Computed values

formula & symmetry & case & functional & theoretical minimum direct energy gap [eV] & observed \\
\hline
trigonal SnGe3 & P3m1, #156 & (11-20) slab, 4.2 Å slab, dangling bonds saturated with H & DFT (PBE) & 2.676 & - \\
trigonal HgCdSTe & P3m1, #156 & (11-20) slab, film 6.6 angstroms in thickness & DFT (PBEsol) & 1.351 & - \\
rhombohedral GeSb2Se2Te2 & R3m, #160 & atomically thin sheet, number of layers: 1 & TPSS & 0.928 & - \\
LaYO3 & P21/m & (010) surface, 7.5 Å film & DFT-LDA & 3.171 & - \\
Ga2AlAs2Sb & I-4m2 & (100) surface, 4.2 Å film & PBE+D3(BJ) & 1.019 & - \\
GaAlNP & P3m1 & (11-20) surface, 8.9 Å film & rSCAN & 0.846 & - \\
orthorhombic WMoO6 & Pmn21, #31 & atomically thin sheet, number of layers: 1 & r2SCAN0 & 4.386 & - \\
tetragonal In2GaAs3 & I-4m2, #119 & (100) slab, film 4.2 angstroms in thickness & DFT (PBEsol) & 1.115 & - \\
tetragonal LiO4I & I41/a, #88 & atomically thin sheet, number of layers: 1 & PBE+D3(BJ) & 2.864 & - \\
GeSiO4 & Pmn21 & - & HSE06@PBE & 4.877 & - \\
SnGeS2 & Pmc21 & sheet, 4 layers & PBE0@PBE & 1.677 & - \\
Sb4S3Se3 & Pmc21 & sheet, 2 layers & PBE0@PBE & 2.134 & Sb4S3Se3 (alloy, Pnma): band gap 1.33 eV (nanostructure, optical absorption) \\
ScGaN2 & Pmc21 & - & DFT (PBE) & 2.617 & - \\
orthorhombic perovskite magnesium metagermanate & - & (100) slab, film 7.7 angstroms in thickness & PBEsol+D3(BJ) & 1.978 & bulk MgGeO3 (Pbca): optical gap 5.68 eV (polycrystal, 295 K, diffuse reflectance) \\
orthorhombic Al3P2As & Imm2, #44 & (100) slab, film 7.8 angstroms in thickness & PBE+D3 & 1.609 & - \\
monoclinic AgAsO2 & C2, #5 & (001) slab, film 6.3 angstroms in thickness & HSE06@PBE & 3.708 & - \\
rhombohedral PbSnSeTe & R3m, #160 & - & HSE06@PBE & 0.168 & - \\
orthorhombic In2ClBr & Amm2, #38 & atomically thin sheet, layer count 3 & HSE06@PBE & 1.980 & - \\
lanthanum lutetium oxide (LaLuO3) & - & thin film exposing the (11-20) face, ≈8-Å-thick layer with the outermost La substituted by Y, indices in the ordered crystal's lattice basis & PBE0@PBE & 5.180 & - \\
wurtzite magnesium selenide & - & (11-20) slab, film 4.2 angstroms in thickness & HSE06@PBE & 4.125 & bulk MgSe (zinc blende, F-43m): band gap 4.05 eV (300 K) \\
KYS2 & R-3m & (11-20) surface, 6.1 Å film & HSE06@PBE & 3.045 & - \\
Ge2SSe & P21/m & sheet, 2 layers & GLLB-SC & 2.350 & bulk Ge2SSe (alloy, Pnma): smallest direct gap 1.38 eV (polarised absorption and photoreflectance) \\
orthorhombic GeS & Pnma & sheet, 1 layer & PBE0@PBE & 3.196 & bulk GeS (Pnma): smallest direct gap 1.7 eV (single crystal, 20 K, photoreflectance) \\
orthorhombic disilver selenide (Ag2Se) & Cmcm, #63 & - & HSE06@PBE & 1.288 & Ag2Se (P212121): band gap 0.15 eV \\